DFT results

Calculations on CrRuFe2 in P4/mmm, #123 (under uniaxial strain of +1.6% in the [110] direction) with BEEF-vdW (remark: doubtful) yield a computed bandgap of 0.00 eV.
Calculations on AgF2 in Cmce, #64 ((010) biaxial strain, ε = +1.5%) with r2SCAN+D3(BJ) yield a computed bandgap of 0.00 eV. Experiment gives unstrained AgF2 (alpha-AgF2, Pbca) a band gap of 2.2 eV (ceramic, spectroscopic ellipsometry).
Calculations on Hf2InN in R3m, #160 with AM05 yield a computed bandgap of 0.00 eV.
Calculations on Ne in Im-3m, #229 ((001) biaxial strain, ε = +1%) with revPBE0 yield a computed bandgap of 15.78 eV. When unstrained Ne (solid, Fm-3m) is measured, the band gap is 21.58 eV.